DFT results

We ran PBEsol on As<sub>2</sub>NaSn<sub>2</sub> (R-3m) ((0001) biaxial strain, ε = +0.75%) and found that its calculated energy band gap is 0.00 eV. As measured, unstrained As2NaSn2 (R-3m) has a band gap of 0 eV (a metal, no gap).

We ran HSEsol on KAgIn2Se4 (I-4) (at 2 GPa) (remark: doubtful: the step to a band edge, which was taken from another method's bands, may not hold here) and found that its calculated energy band gap is 0.84 eV.

When β-Y2Si2O7 (C2/m) (-0.75% biaxial strain in the (100) plane) is calculated with PBE, the calculated energy band gap is 5.02 eV.

We ran PBEsol on Se<sub>5</sub>TeZn<sub>6</sub> (R32) and found that its calculated energy band gap is 0.00 eV.